DFT results

compound & symmetry & case & functional & remark & result & experimental value \\
\hline
Ba$_4$Y$_3$LuO$_{10}$ & Cm & -3% equibiaxial strain in (010) & HSE06 & - & calculated E$_{gap}$ 3.97 eV & - \\
Na$_2$SiN$_2$ & C2/m & in the Na$_2$CN$_2$ lattice & PBEsol & without LO-TO splitting & top zone-centre optical mode 1343 1/cm & - \\
Ag$_2$CdGeS$_2$Te$_2$ & Fmm2 & - & PET-OMat-S (machine-learned potential) & - & Voigt–Reuss–Hill shear modulus 12.98 GPa; modulus of elasticity (Hill average) 35.41 GPa; Poisson's ratio (Hill) 0.364; polycrystalline longitudinal sound velocity 3.383 km s⁻¹; transverse acoustic velocity v$_T$ in polycrystalline form 1.563 km s⁻¹; Debye temperature from elastic constants 172.4 K & - \\
Ti$_3$InB & Pm$\bar{3}$m & - & PET-MAD-S 1.6 (machine-learned potential) & - & bulk elastic modulus 140 GPa & - \\
Ti$_2$WB$_2$ & P4/mbm & - & revTPSS & - & formation energy -0.72 eV/atom & - \\
CS$_2$ & Pa$\bar{3}$ & - & r²SCAN+D3(BJ) & without LO-TO splitting & top zone-centre optical mode 1563 1/cm & CS2 (Cmce): highest zone-centre phonon 1530 cm⁻¹ (ATR infrared) \\
Co$_3$NiCu$_8$ & P$\bar{3}$m1 & - & r²SCAN & - & ρ 9.156 g/cm3; mean nearest-neighbour distance 2.488 angstrom; lattice parameter along the a axis 4.980 angstrom; unit-cell parameter c 6.280 angstrom; mean bond length at the Ni site for 12-fold coordination 2.512 angstrom; mean bond length at the Co site for 12-fold coordination 2.515 angstrom & - \\
Ba$_2$Mg$_2$SiGe & Pmc2$_1$ & - & r²SCAN & doubtful: the gap is so narrow that the bands may be inverted & m$_h$* (harmonic average over directions) 0.235 m0 & - \\
Rb$_2$KTlBr$_4$ & P2/m & - & MACE-MPA-0 (machine-learned potential) & - & lowest optical-branch frequency at the BZ center (negative for an imaginary mode) 23.59 1/cm & - \\
NaAgO2 & C2/c & - & GW (G0W0 from r²SCAN) & - & calculated E$_{gap}$ 3.13 eV & - \\
PbB2HfSe6 & R-3 & - & HSE06 & - & formation energy -0.53 eV/atom & - \\
PbZn$_4$SeTe$_4$ & I4/mmm & - & HLE17 & - & average DOS within approximately ±0.2 eV of the Fermi level 0.368 states/eV per atom & - \\